tetragonal ordered AlP0.75As0.25 (P-4m2), biaxial ε∥ = +2.25%, (001) plane
functional: DFT-PBE
atomic volume: 22 Å³ per atom

hexagonal S1 Te1 W1 (P-6m2)
functional: r2SCAN+rVV10
atomic volume: 22 Å³ per atom

hexagonal Al1 N1 (P-6m2)
functional: rev-vdW-DF2
atomic volume: 12 Å³ per atom
experimental value: Al1 N1 (P63mc): volume 10.43 Å³/atom (diffraction)

orthorhombic Al4 Ta1 Ti1 (Imma)
functional: MACE-MPA-0 (machine-learned potential)
atomic volume: 16 Å³ per atom

tetragonal ordered Sn0.25Si0.25Ge0.5 (P-4m2), uniaxially strained by -2% along [100]
functional: PBE+D3(BJ)
atomic volume: 25 Å³ per atom

orthorhombic ordered TlGaSe0.5Te1.5 (Fmm2)
functional: PET-OMat-S (machine-learned potential)
atomic volume: 31 Å³ per atom

trigonal Al2 Ga3 In1 N6 (P3m1)
functional: DFT-PBE
atomic volume: 12 Å³ per atom

cubic Si1 V1 (Fm-3m)
functional: DFT (r2SCAN)
atomic volume: 14 Å³ per atom